| compound | space group | system | functional | result | experimental value |
|---|---|---|---|---|---|
| chalcopyrite AgInSe2 | - | - | PBEsol | mean atomic volume 27.3 Å3/atom | volume = 27.00 Å³/atom (diffraction) |
| TiCoCuAl | P4mm | -0.8% biaxial strain in the (001) plane | PBEsol | mean atomic volume 12.6 Å3/atom | - |
| Mo1 N3 Ti2 | P-3m1, no. 164 | on the lattice of HfTi2N3 | SCAN | DOS near E_F (about ±0.2 eV) 0.549 states/eV per atom | - |
| Al3 Ga1 Sr1 | Cmmm, no. 65 | - | PET-OMat-S (machine-learned potential) | G_Hill 24.39 GPa; Young's modulus E in the Hill approximation 63.43 GPa; highest Gamma-point phonon wavenumber of the calculated cell 356.2 1/cm; energy relative to the I-4m2 ordering -27.18 meV per atom | - |
| Ba1 O4 Sn3 | - | sheet | HSE06 | theoretical smallest direct gap 2.397 eV | - |
| willemite-II Si3N4 | - | -2.4% biaxial strain in the (111) plane | PET-OMAD-S (machine-learned potential) | mean atomic volume 9.3 Å3/atom | unstrained Si3N4 (P63/m): volume = 10.39 Å³/atom (150 K, diffraction) |
| Nb1 O8 Ti1 V2 | C2/m, no. 12 | - | SCAN | magnetic moment 0.25 μ_B/atom | - |
| H2 K1 Pr1 | P-3m1, no. 164 | at 1.5 GPa | r2SCAN | magnetic moment 0.81 μ_B/atom | - |
| Cd3 O8 Sn5 | P4mm, no. 99 | - | LDA+U | theoretical electronic band gap 0.00 eV | - |
| Br6 Cd1 Cs2 Pb1 | Fm-3m, no. 225 | - | PBEsol | ρ 4.841 g cm⁻³; average nearest-neighbour interatomic distance 3.013 Å; length of lattice vector a 11.35 Å; average of the 2 shortest interatomic distances from the Br site 2.837 Å | - |
| Co1 Pd1 Si2 | P2_1, no. 4 | - | PBE | DOS near E_F (about ±0.2 eV) 0.439 states/eV per atom | - |
| Al4 Ta1 Ti1 | Amm2, no. 38 | +1% biaxial strain in the (010) plane | PET-OMAD-S (machine-learned potential) | total energy per atom referenced to zero strain 2.122 meV per atom; ⟨σ_∥⟩ (tension positive) 1.988 GPa | - |
| KBBF (KBe2BO3F2) | - | -0.75% biaxial strain in the (0001) plane | PBE | mean atomic volume 12.3 Å3/atom | unstrained KBe2BO3F2 (R32): volume = 11.78 Å³/atom (diffraction) |
| N6 Nb5 Zr1 | R32, no. 155 | +4.5% biaxial strain in the (10-10) plane, other dimensions held | PBE | theoretical electronic band gap 0.00 eV | - |
| Si4GeC3 | P-43m | -3% biaxial strain in the (110) plane, other dimensions held | LDA | DOS near E_F (about ±0.2 eV) 0.116 states/eV per atom | - |
| Zn2SSe | P-4m2 | - | r2SCAN | mean atomic volume 21.1 Å3/atom | - |
| ordered Ge0.5Si0.5O2 | Cmmm, no. 65 | +2.4% uniaxial strain along [100] | r2SCAN | low-frequency dielectric constant 12.8 | - |
| Ga2 In1 P2 Sb1 | P3m1, no. 156 | - | LDA | minimum optical phonon frequency ω_min at the Γ point (imaginary modes negative) 43.76 1/cm | - |
| Ga1 O4 P1 | I-4, no. 82 | on the lattice of AlPO4 | HSE06@PBE | theoretical smallest direct gap 6.858 eV | unstrained Ga1 O4 P1 (P3121): band gap = 7.1 eV |
| Ag | Im-3m, no. 229 | - | LDA | avg. Fermi velocity v_F 13.93 10⁵ m/s | - |
| Cd1 S3 Se3 Zn5 | P3m1, no. 156 | - | HSE06 | theoretical smallest direct gap 2.230 eV | - |
| NbMoN2 | P-6 | - | PBEsol | ΔE_f -0.86 eV atom⁻¹ | - |
| Co1 Ni1 Si4 | R-3m, no. 166 | - | PBEsol | DOS near E_F (about ±0.4 eV) 0.203 states/eV per atom | - |
| B1 PbTe | - | - | CHGNet 0.3.0 (machine-learned potential) | mean atomic volume 35.5 Å3/atom | volume = 33.60 Å³/atom (diffraction) |